Al3InN4 (R3m, no. 160) was studied in PBE0-1/3, where its calculated minimum direct band gap equals 3.830 eV.
BiTlF6 (R-3) was studied in PBE0, where its calculated minimum direct band gap equals 5.091 eV.
Within PBEsol, Sc2CsRbTe4 (P-6m2, no. 187) is found to have a conduction-band effective mass of 0.56 m_0.
Within r2SCAN, AlInCdSe3Te (P1, no. 1) (+3.6% strain applied along the [100] axis) is found to have an elastic strain energy of 3.394 meV per atom and a uniaxial stress (tension positive) of 1.075 GPa.
Within PBEsol, L12 TiZn3 (Pm-3m) is found to have a near-Fermi-level density of states (DOS, window half-width ≈ 0.2 eV) of 0.773 states/eV per atom, an average band velocity magnitude at E_F of 3.680 10⁵ m/s, a Voigt–Reuss–Hill shear modulus of 51.40 GPa, a VRH Young's modulus of 134.6 GPa, a C11 of 148.4 GPa and a C12 of 102.4 GPa.
BaCu2AsP (I4mm) was studied in PET-OMAD-S (machine-learned potential), where its lowest optical-branch frequency at the BZ center (negative for an imaginary mode) equals 23.79 cm-1.
Within MACE-MPA-0 (machine-learned potential), Mn2TbB2 (I4/mmm, no. 139) (remark: not the ground state) is found to have a C44 of 93.68 GPa and an isotropic Poisson ratio (VRH) of 0.227.
InBiS3 (Cmc21) was studied in r²SCAN+D3(BJ), where its E_form equals -0.63 eV/atom.
Within r2SCAN, GaCuC4N4 (P-43m, no. 215) (+0.75% strain applied along the [111] axis) is found to have a lowest optical-branch frequency at the BZ center (negative for an imaginary mode) of 62.57 cm-1, a direction-averaged optical dielectric constant of 2.783, a directionally averaged long-wavelength refractive index of 1.668 and a birefringence Δn (n_e − n_o) of 0.007.
Within r2SCAN, GeS2 (I-42d) is found to have an a of 5.660 Å, a c lattice constant of 9.031 Å, a density ρ of 3.139 g cm⁻³, a mean distance to the closest neighbouring atom of 2.227 Å, a d_min(Ge–first shell) of 2.227 Å and a distance from Ge to its farthest first-shell neighbor of 2.227 Å. In experiments on GeS2 (I-42d), a = 5.48, c = 9.14 Å (II). In experiments on GeS2 (orthorhombic, Fdd2), the density is 3.01 g/cm³ (298 K).
Within r2SCAN, BiLiSr (I41md, no. 109) is found to have a mean atomic volume of 30.5 Å^3/atom.
Within PET-OMat-S (machine-learned potential), CdRbP (P63/mmc, no. 194) is found to have a mean atomic volume of 31.2 Å^3/atom.
BaLi2GeO4 (I-42m, no. 121) was studied in PBEsol, where its mean atomic volume equals 12.8 Å^3/atom.
Within HISS+SOC, TaCu3S2Te2 (Cmm2, no. 35) (-3% strain applied along the [010] axis) is found to have a calculated minimum direct band gap of 2.489 eV.
Within r2SCAN, In4GaAs5 (Cm, no. 8) (remark: without LO-TO splitting) is found to have a highest-frequency Γ mode without LO–TO splitting of 244 cm-1. As measured, In0.8Ga0.2As (alloy, F-43m) has a highest zone-centre phonon of 250 cm⁻¹ (far-infrared reflectivity).
PbMg2GePAs3 (P1, no. 1) was studied in PET-OMAD-S (machine-learned potential), where its E_form equals -0.15 eV/atom.
1T-tin(IV) selenide (P-3m1, no. 164) (ε_biax = +3% in the (0001) plane) was studied in HSE06+D3(BJ), where its calculated bandgap equals 1.07 eV. As measured, unstrained SnSe2 (P-3m1) has a band gap of 1.2 eV (300 K, optical absorption).
BiInS4 (P2/c, no. 13) was studied in r2SCAN, where its average distance from the S site to its 3 nearest neighbors equals 2.612 Å.
MgZn2SSe2 (Immm) was studied in mTASK, where its hole effective mass (harmonic mean over directions) equals 0.474 m_0.
Within MACE-MPA-0 (machine-learned potential), PbGeSi (P-1) is found to have a mean atomic volume of 27.4 Å^3/atom.
Within PBEsol, MgNi2Cu3 (P6/mmm) is found to have an E_form of -0.01 eV/atom.
AgNaF6 (R-3, no. 148) was studied in PBEsol (remark: without LO-TO splitting), where its highest-frequency Γ mode without LO–TO splitting equals 623 cm-1.
SnHgAgCuSe4 (I-4, no. 82) was studied in PBEsol, where its E_form equals -0.23 eV/atom.
calcium hexafluoroplumbate(IV) (CaPbF6) (R-3, no. 148) was studied in SevenNet-l3i5 (machine-learned potential) (remark: without LO-TO splitting), where its highest-frequency Γ mode without LO–TO splitting equals 506 cm-1.